Calculated properties

With MACE-MPA-0 (machine-learned potential), we obtain for the Ti-Ni compound TiNi5 in F-43m, #216 a volume of 11.9 Å³/atom.
Calculations on K3Bi2PS6 in P-3m1, #164 with GGA-PBE yield an E_f of -0.63 eV/atom.
With PBE+D3(BJ), we obtain for MoSeTe in P-6m2, #187 (ε_[1-100] = +1.5%, uniaxial) an average lateral strain of -0.274 %.
Calculations on the hafnium molybdenum nitride HfMoN2 in P-6m2, #187 (-4.5% biaxial strain parallel to (0001), zero out-of-plane strain) with PET-OMAD-S (machine-learned potential) yield a strain-induced change in total energy of 106.9 meV atom⁻¹ and a mean biaxial stress (tension positive) of -35.21 GPa.
Calculations on the indium gallium aluminum nitride InGaAlN3 in P3m1, #156 (ε_[0001] = +3.6%, uniaxial) with RPBE yield a calculated energy gap of 0.26 eV.
With PET-MAD-S 1.6 (machine-learned potential), we obtain for rutile TiO2 in P42/mnm, #136 (ε_[001] = +0.75%, uniaxial) a volume of 10.4 Å³/atom. Experimentally, unstrained TiO2 (P42/mnm) has a volume of 10.41 Å³/atom (diffraction).
Calculations on ReMoSSe3 in P3m1 with rev-vdW-DF2 yield a crystallographic density D_x of 7.873 g/cc, a nearest-neighbor distance averaged over all atoms of 2.498 Å, a lattice parameter along the a axis of 3.231 Å, a lattice parameter c of 12.86 Å and an average distance from the Re site to its 6 nearest neighbors of 2.542 Å.
Calculations on the Mn-Co-Pt-Ni compound MnCoPt3Ni3 in Pmm2, #25 with PET-OMat-S (machine-learned potential) (remark: without LO-TO splitting) yield a highest-frequency Γ mode without LO–TO splitting of 245 cm^-1.